When tetragonal MoB (I4₁/amd, No. 141) (at 6 GPa) is calculated with r2SCAN+SOC, the calculated band gap is 0.00 eV. Experiment gives MoB (α, I41/amd) at ambient pressure a band gap of 0 eV (metallic, no gap).

When cubic ZrCuF₆ is calculated with GGA-PBEsol, the spin polarisation near the Fermi level is -100 % and the largest spin moment on one atom is 0.780 μB.

When monoclinic Gd₆GeTe₃Se₂ (C2/m, No. 12) is calculated with MACE-MPA-0 (machine-learned potential) (remark: not the ground state), the lowest optical phonon at the zone centre (negative if imaginary) is 57.74 cm⁻¹.

When monoclinic C₂₆H₁₆O₂ (P2₁/c, No. 14) is calculated with HSE06+D3, the shortest distance from H to its first shell of neighbours is 1.077 Å and the longest distance from H to its first shell of neighbours is 1.084 Å.

We ran GGA-PBEsol on Ga2S2Te (I41md) (+1% uniaxial strain along [100], other dimensions held) and found that its calculated band gap is 1.98 eV.

We ran HSE06+D3 on triclinic C₁₇H₂₂B₁₀ (P-1, No. 2) (at 1 GPa) and found that its mean electron effective mass is 3.89 electron masses.

When PtNi4 (Immm) is calculated with MACE-MPA-0 (machine-learned potential), the formation energy is -0.03 eV per atom.

We ran r2SCAN meta-GGA on trigonal Sc₃Ni₂Cu (P-3m1, No. 164) and found that its density of states within about 0.4 eV of the Fermi level is 0.664 states/eV per atom, its shear modulus (Hill average) is 44.38 GPa, its Young's modulus (Hill average) is 117.3 GPa, its elastic constant C11 is 170.5 GPa, its elastic constant C12 is 80.99 GPa and its elastic constant C13 is 76.94 GPa.

We ran DFT-LDA on InGeSb (R3m) and found that its lowest optical phonon at the zone centre (negative if imaginary) is 61.83 cm⁻¹.

When WTi3Se8 (P-6m2) is calculated with rev-vdW-DF2, the calculated band gap is 0.00 eV.

We ran rSCAN on rhombohedral MoCo₂CuAl₄ (R-3m, No. 166) and found that its formation energy is -0.22 eV per atom.

We ran MACE-MPA-0 (machine-learned potential) on monoclinic InSbTe₂ (C2/m, No. 12) (at 2 GPa) and found that its volume is 35.3 Å³ per atom.

When hexagonal MgAu₂Ga (P6₃/mmc, No. 194) (+1% (11-20) biaxial strain) is calculated with WC, the volume is 18.3 Å³ per atom. In the lab, unstrained MgAu2Ga (P63/mmc) shows a volume of 17.91 Å³/atom (297 K, diffraction).

When monoclinic Rh₃ReAs₄ (Pm, No. 6) is calculated with MACE-MPA-0 (machine-learned potential), the shear modulus (Hill average) is 58.75 GPa, the Young's modulus (Hill average) is 158.3 GPa, the Poisson's ratio (Hill average) is 0.347, the longitudinal speed of sound in a polycrystal is 4.931 km/s, the transverse speed of sound in a polycrystal is 2.386 km/s and the elastic Debye temperature is 316.9 K.

When hexagonal Hf₂Ti₂Al₃ (P6/mmm, No. 191) (+3% [1-100] uniaxial strain) is calculated with r2SCAN meta-GGA, the volume is 17.9 Å³ per atom.

We ran r2SCAN meta-GGA on rhombohedral MgZn₆Se₅Te₂ (R3m, No. 160) (-0.8% (0001) biaxial strain) and found that its volume is 24.6 Å³ per atom.

When tetragonal AgAl₂S₄ (P-42m, No. 111) is calculated with AM05, the volume is 21.6 Å³ per atom.

When orthorhombic MnFe₈Ni₃ (Pmmm, No. 47) (at 5 GPa) is calculated with GGA-PBEsol, the density of states within about 0.4 eV of the Fermi level is 1.142 states/eV per atom, the spin polarisation near the Fermi level is -28.16 % and the largest spin moment on one atom is 2.823 μB.

When cubic TiMoMn₄ (F-43m, No. 216) is calculated with GGA-PBEsol, the formation energy is -0.19 eV per atom.

When trigonal MgBeCd₄Se₆ (P3m1, No. 156) (using the MgBeZn₄Se₆ cell parameters) is calculated with r2SCAN meta-GGA, the mean distance to the nearest neighbour is 2.398 Å and the mean distance from the Cd site to its 4 nearest neighbours is 2.496 Å.

We ran r2SCAN meta-GGA on orthorhombic PtO₂F (C222₁, No. 20) and found that its density of states within about 0.2 eV of the Fermi level is 0.723 states/eV per atom.

We ran WC on orthorhombic Pb₃ZrTi₂O₉ (Cmmm, No. 65) (at 6 GPa) (remark: doubtful) and found that its mean electron effective mass is 0.65 electron masses.

When rhombohedral C₄F₆ (R-3m, No. 166) is calculated with PET-MAD-S 1.6+D3(BJ) (machine-learned potential), the formation energy is -1.19 eV per atom.

We ran HSE06+D3(BJ) on triclinic C₄H₁₀Se (P1, No. 1) and found that its calculated band gap is 4.74 eV.